Computed values

According to LDA, lanthanum bismuth titanium oxide (La2BiTiO6) (Fm-3m) has a formation energy of -2.75 eV atom⁻¹.

According to PBEsol, cerium iridium boride (CeIr3B2) (P6/mmm) has a formation energy of -0.67 eV atom⁻¹.

According to PBEsol, intermetallic Co5Ag2Cu (P3m1) has a lattice parameter a of 2.586 Å, a lattice constant c of 16.94 Å, a density of 9.710 g/cm3 and a mean NN distance of 2.486 Å.

According to PBE, RbO3Br (R3m) (remark: without LO-TO splitting) has a highest optical phonon frequency at Γ of 759 cm-1.

At the PET-OMat-S (machine-learned potential) level, MnHgPI (P3m1) shows a volume of 26.2 Å³/atom.

At the PBE+U level, nickel aluminum titanium oxide (Ni3Al2TiO8) (Pmc21) shows a lattice parameter a of 3.082 Å, a cell parameter along the b axis of 9.468 Å and a lattice constant c of 10.11 Å.

At the PBE level, GaAlB2As4 (Pmm2) shows an average DOS within approximately ±0.2 eV of the Fermi level of 0.304 states/eV per atom.

According to PBEsol, yttrium indium nitride (YInN2) (R-3m) (external pressure of 4.5 GPa) has a static dielectric constant ε0 of 32.8.

According to PBE, intermetallic FePt3Ni2 (Pmmm) (+1% biaxial strain parallel to (001)) has a theoretical band gap of 0.00 eV.

According to PBEsol+SOC, Ge2SeTe (Cm) (shear strain of +2.4% between the [100] and [010] directions) (remark: doubtful: a label or description may not fit the structure that was computed) has a theoretical band gap of 0.22 eV.

According to rigid-ion Morse (force field), barium strontium zirconium oxide (BaSrZr2O6) (Pmm2) (uniaxial strain ∥ [001]: -3%) has a volume of 14.3 Å³/atom.

According to PBEsol, vacancy-ordered double perovskite Cs2SnCl6 (uniaxial strain ∥ [001]: +1.6%) (remark: doubtful) has a hole effective mass mh* harmonically averaged over directions of 1.645 m0.

According to GFN1-xTB (tight binding), GeSi4C5 (Cm) (uniaxial strain ∥ [010]: +3%) has a volume of 11.7 Å³/atom.

At the PET-OMat-S (machine-learned potential) level, scotlandite (PbSO3) (uniaxial strain ∥ [001]: -2%) shows a volume of 15.2 Å³/atom. Measurements on unstrained PbSO3 (P21/m) find a volume of 14.77 Å³/atom (diffraction).

According to HSE06@PBE, defect chalcopyrite HgGa2Se4 (uniaxial strain ∥ [001]: -1.5%) has a theoretical direct band gap of 1.805 eV. Measurements on unstrained HgGa2Se4 (thiogallate, I-4) find a smallest direct gap of 1.95 eV (300 K, optical).

According to PBE, rhodium sulfide (Rh2S3) (R-3c) (external pressure of 1.5 GPa) has a volumetric strain of -1.026 %.

According to Stillinger-Weber (force field), 6H-ZnS (-4.5% strain along [0001], no Poisson relaxation) has an elastic strain energy of 21.02 meV/atom and a uniaxial normal stress (compression negative) of -9.494 GPa.

At the r2SCAN level, ZrSiO4 (P4/nbm) (shear strain of +4.5% between the [100] and [001] directions) (remark: doubtful) shows an electron effective mass m* of 2.08 m0.

At the MACE-MPA-0 (machine-learned potential) level, scandium titanium bismuth oxide (Sc2TiBiO6) (R3) (+2.4% biaxial strain parallel to (11-20)) shows an elastic strain energy of 8.153 meV/atom and a half-trace of the in-plane stress tensor (compression negative) of 4.223 GPa.

According to PBE+U, potassium sodium nickel oxide (K2Na4Ni2O5) (P42/mnm) has a magnetization M of 0.00 μ_B/atom.

According to PET-OMat-S (machine-learned potential), wurtzite BeTe (uniaxial strain ∥ [11-20]: +1.5%) has an elastic strain energy of 1.538 meV/atom and a uniaxial normal stress (compression negative) of 1.426 GPa.

According to PBE, MnZnSn2O6 (R3) (remark: doubtful) has an average DOS within approximately ±0.2 eV of the Fermi level of 0.057 states/eV per atom and a spin polarization P close to the Fermi level of 81.76 %.

At the LDA level, intermetallic CoNiAl (Cm) (+2% (001) biaxial strain, out-of-plane dimension fixed) shows a magnetization M of 0.20 μ_B/atom.

According to PBE, indium scandium aluminum nitride (InScAl2N4) (P3m1) (-1% biaxial strain parallel to (10-10)) has an electron effective mass m* of 0.27 m0.

According to PBEsol, GaInO3 (R-3) has a density of 6.942 g/cm3, a mean NN distance of 1.986 Å, a lattice parameter a of 5.233 Å, a lattice constant c of 14.07 Å and an average In-site bond length (6 nearest neighbors) of 2.186 Å.

At the PBE level, aluminum tantalum niobium oxide (Al2TaNbO8) (C2/m) (cell parameters taken from V2TaNbO8) shows a mean NN distance of 1.992 Å and an average Al-site bond length (6 nearest neighbors) of 1.999 Å.

According to PBE, ScSbO4 (Cmmm) (shear strain of +5.4% between the [001] and [010] directions) has a lowest Γ-point phonon frequency excluding acoustic modes (imaginary reported as negative) of 117.5 cm-1 and an average high-frequency dielectric constant of 4.588.

According to r2SCAN, lead tin sulfide (Pb2SnS3) (P-3m1) has a c33 of 85.81 GPa, a c44 of 47.89 GPa, a Voigt-Reuss-Hill Poisson ratio ν_VRH of 0.261, a polycrystalline longitudinal sound velocity of 3.886 km s⁻¹, an isotropic aggregate VS of 2.209 km s⁻¹ and a Debye temperature derived from elastic moduli of 246.9 K.

At the LDA level, cadmium tin selenide (CdSnSe2) (P4mm) shows an average DOS within approximately ±0.2 eV of the Fermi level of 0.246 states/eV per atom and a Fermi-surface average of vF of 4.192 10⁵ m/s.

At the GW (G0W0 from PBEsol) level, GaAl3N4 (P-43m) shows a theoretical band gap of 4.80 eV. Experimentally, Al0.75Ga0.25N (alloy, wurtzite, P63mc) has a band gap of 5.25 eV (film, 300 K, deep-UV photoluminescence).

At the LDA level, SnGeS4 (P-3m1) shows a lowest Γ-point phonon frequency excluding acoustic modes (imaginary reported as negative) of 35.38 cm-1.

At the PBE level, CdSnO3 (R32) (-1.5% biaxial strain in the (11-20) plane) shows a (11-20) out-of-plane strain of 1.494 %.